HSE06 run on Pb2HfZrO6 (P1, no. 1), under an applied pressure of 3 GPa finished: calculated minimum direct band gap = 3.858 eV
HSE03 run on PtS (P4_2/mmc, no. 131) finished: calculated bandgap energy = 1.4 eV; vs measured: band gap 0.64 eV (tetragonal, B17, polycrystal, thermal gap, p-type)
PBEsol run on Na2MoO2Te2 (C2/c, no. 15) finished: compression modulus = 14 GPa
HSE06 run on Sr4MnPdO6 (C2/m, no. 12) finished: highest spin moment of any atom = 3.404 μB
LDA run on RuO2 (P4_2/mnm, no. 136) finished: volume = 10 Å3/atom; vs measured: volume 10.46 Å³/atom (diffraction)
evGW0@r²SCAN run on InAu2AsSe4 (P1, no. 1) finished: calculated minimum direct band gap = 1.431 eV
r²SCAN run on Sn3Ge8Pb (P3m1, no. 156) finished: ΔEf = 0.1 eV atom⁻¹
PET-OMAD-S (machine-learned potential) run on Ba3Li2Zn (P4/mmm) finished: Hill-averaged shear modulus GH = 9.30 GPa, Hill Young's modulus EH = 22.48 GPa, single-crystal elastic constant C11 = 23.29 GPa, single-crystal elastic constant C12 = 7.69 GPa, single-crystal elastic constant C13 = 7.29 GPa, single-crystal elastic constant C33 = 24.69 GPa
BEEF-vdW run on MoPt2 (Immm, no. 71), -1.5% axial strain in the [100] direction finished: volume = 15 Å3/atom; vs measured: unstrained MoPt2 (Immm): volume 14.77 Å³/atom (diffraction)
r²SCAN run on TaZrMo4 (F-43m, no. 216) finished: volume = 18 Å3/atom
PBEsol run on 18R-ZnS (R3m) finished: density = 4.210 g/cm^3, mean nearest-neighbour distance = 2.319 Å, a-axis lattice constant = 3.786 Å, unit-cell parameter c = 55.73 Å, average distance from the S site to its 4 nearest neighbors = 2.320 Å; vs measured: a = 3.82, c = 46.8 Å (15R, hexagonal axes); ZnS (phase not stated): density 4.102 g/cm³
rVV10 run on Bi2S2Te (C2/m, no. 12), +0.75% axial strain in the [100] direction (remark: doubtful: it relaxed to a cell whose proportions differ from the given one's by over 8%) finished: volume = 30 Å3/atom
PET-OMat-S (machine-learned potential) run on Si3Ge7 (R3m, no. 160) (remark: without LO-TO splitting) finished: ω_max(Γ) = 456 cm^-1
BEEF-vdW run on NaTlCdS2 (C2/m, no. 12) finished: volume = 27 Å3/atom
TPSSh run on Cs2PdF6 (P-3m1, no. 164), under an applied pressure of 5 GPa finished: calculated bandgap energy = 3.7 eV
PET-OMat-S (machine-learned potential) run on Sn2Ge3Se2Te3 (Cm, no. 8) finished: volume = 29 Å3/atom